Simulation summary

We ran PET-OMat-S (machine-learned potential) on rhombohedral Sc2BiTiO6 (space group R3) (remark: without LO-TO splitting) and found that its highest optical phonon frequency at Γ is 601 1/cm.

We ran PBE+D3(BJ) on MgCu2Se2 (space group P-4m2) (remark: without LO-TO splitting) and found that its highest optical phonon frequency at Γ is 306 1/cm.

When zinc-blende ScN is calculated with PBEsol (remark: without LO-TO splitting), the highest optical phonon frequency at Γ is 502 1/cm. In experiments on ScN (Fm-3m), the highest zone-centre phonon is 340.7 cm⁻¹ (film, spectroscopic ellipsometry).

We ran PBEsol on Mg2ZnO3 (space group P-3m1) (+1.6% uniaxial strain along [0001]) (remark: without LO-TO splitting) and found that its highest optical phonon frequency at Γ is 605 1/cm.

We ran MACE-MPA-0 (machine-learned potential) on rhombohedral GaCo4Mn2Si (space group R-3m) (remark: without LO-TO splitting) and found that its highest optical phonon frequency at Γ is 324 1/cm.

We ran LDA on trigonal Ga2InScO6 (space group P-3m1) (remark: without LO-TO splitting) and found that its highest optical phonon frequency at Γ is 689 1/cm.

When cubic AgMgSb (space group F-43m) (-1.2% (001) biaxial strain) is calculated with MACE-MPA-0 (machine-learned potential) (remark: without LO-TO splitting), the highest optical phonon frequency at Γ is 155 1/cm.

When GaP (space group F-43m) (on the lattice of InP) is calculated with PBE (remark: without LO-TO splitting), the highest optical phonon frequency at Γ is 250 1/cm. Experimentally, unstrained GaP (zincblende, F-43m) has a highest zone-centre phonon of 365 cm⁻¹ (quoted experimental phonon frequency).

When orthorhombic ordered Ga0.25Al0.75As0.75Sb0.25 (space group Pmm2) is calculated with PBEsol (remark: without LO-TO splitting), the highest optical phonon frequency at Γ is 369 1/cm.

When monoclinic BiSn3Ni3 (space group Cm) is calculated with SevenNet-0 (machine-learned potential) (remark: without LO-TO splitting), the highest optical phonon frequency at Γ is 191 1/cm.

When trigonal Zn4Mg2SSe5 (space group P3m1) is calculated with PBE (remark: without LO-TO splitting), the highest optical phonon frequency at Γ is 323 1/cm.

When rhombohedral GeSi13 (space group R3) is calculated with GFN1-xTB (tight binding) (remark: without LO-TO splitting), the highest optical phonon frequency at Γ is 442 1/cm.

We ran r2SCAN on tetragonal In4CuAg (space group I422) (remark: without LO-TO splitting) and found that its highest optical phonon frequency at Γ is 184 1/cm.

We ran rVV10 on tetragonal CaSe2 (space group I4/mmm) (+2% axial strain in the [001] direction) (remark: without LO-TO splitting) and found that its highest optical phonon frequency at Γ is 234 1/cm.

We ran PBE on rock-salt ScS (+1.5% (111) biaxial strain) (remark: without LO-TO splitting) and found that its highest optical phonon frequency at Γ is 295 1/cm.

We ran MACE-MPA-0 (machine-learned potential) on cubic Ti2PbSrO6 (space group Fm-3m) (remark: without LO-TO splitting) and found that its highest optical phonon frequency at Γ is 779 1/cm.

We ran PBE+D3(BJ) on Se2S (space group C2) (-3% biaxial strain in the (001) plane) (remark: without LO-TO splitting) and found that its highest optical phonon frequency at Γ is 296 1/cm.

When monoclinic ordered Ba0.5Ca0.5Sb2 (space group Pm) is calculated with PET-OMat-S (machine-learned potential) (remark: without LO-TO splitting), the highest optical phonon frequency at Γ is 172 1/cm.

When rhombohedral Sn2CdCuO6 (space group R3) is calculated with MACE-MPA-0 (machine-learned potential) (remark: without LO-TO splitting), the highest optical phonon frequency at Γ is 552 1/cm.

When zinc-blende BP (space group F-43m) (-1.5% (001) biaxial strain) is calculated with LDA (remark: without LO-TO splitting), the highest optical phonon frequency at Γ is 847 1/cm. Measurements on unstrained BP (zinc blende, F-43m) find a highest zone-centre phonon of 794 cm⁻¹ (300 K, Raman scattering).

When a two-dimensional structure of MgC12 (constrained to the CdC12 lattice) is calculated with PBEsol (remark: doubtful: differences from other cells or methods may come from unequal k-meshes, smearings or other settings; without LO-TO splitting), the highest optical phonon frequency at Γ is 1562 1/cm.

When CdHgZnS3 (space group P3m1) (-1% biaxial strain in the (0001) plane) is calculated with PET-MAD-S 1.6 (machine-learned potential) (remark: without LO-TO splitting), the highest optical phonon frequency at Γ is 328 1/cm.

When 2H-AlN (+2% axial strain in the [11-20] direction) is calculated with MEAM (force field) (remark: without LO-TO splitting), the highest optical phonon frequency at Γ is 810 1/cm. Measurements on AlN (F-43m) find a highest zone-centre phonon of 646 cm⁻¹ (film, infrared spectroscopic ellipsometry).

When orthorhombic InOBr (space group Pmmn) (+3% axial strain in the [010] direction) is calculated with vdW-DF-cx (remark: without LO-TO splitting), the highest optical phonon frequency at Γ is 558 1/cm.

We ran PBE+D3(BJ) on Bi2Sb2Se3Te3 (space group Cm) (at 1.5 GPa) (remark: without LO-TO splitting) and found that its highest optical phonon frequency at Γ is 177 1/cm.

We ran PET-MAD-S 1.6 (machine-learned potential) on hexagonal Au2Ba2CS (space group P-6m2) (remark: without LO-TO splitting) and found that its highest optical phonon frequency at Γ is 174 1/cm.

We ran PET-OMat-S (machine-learned potential) on monoclinic ordered PtGe0.25Si0.75 (space group Pm) (remark: without LO-TO splitting) and found that its highest optical phonon frequency at Γ is 391 1/cm.

When PbSi3CGe3 (space group Pmm2) is calculated with GFN1-xTB (tight binding) (remark: without LO-TO splitting), the highest optical phonon frequency at Γ is 731 1/cm.

When rhombohedral TiSi5N8 (space group R-3m) is calculated with MACE-MPA-0 (machine-learned potential) (remark: without LO-TO splitting), the highest optical phonon frequency at Γ is 892 1/cm.

When MgZnO2 (space group P4/mmm) (-1.5% uniaxial strain along [100]) is calculated with PBEsol (remark: without LO-TO splitting), the highest optical phonon frequency at Γ is 489 1/cm.

We ran PBEsol on cubic ordered KTa0.5Nb0.5O3 (space group Fm-3m) (remark: without LO-TO splitting) and found that its highest optical phonon frequency at Γ is 900 1/cm.

When SnPb3Se4 (space group Pm-3m) is calculated with GFN1-xTB (tight binding) (remark: without LO-TO splitting), the highest optical phonon frequency at Γ is 115 1/cm.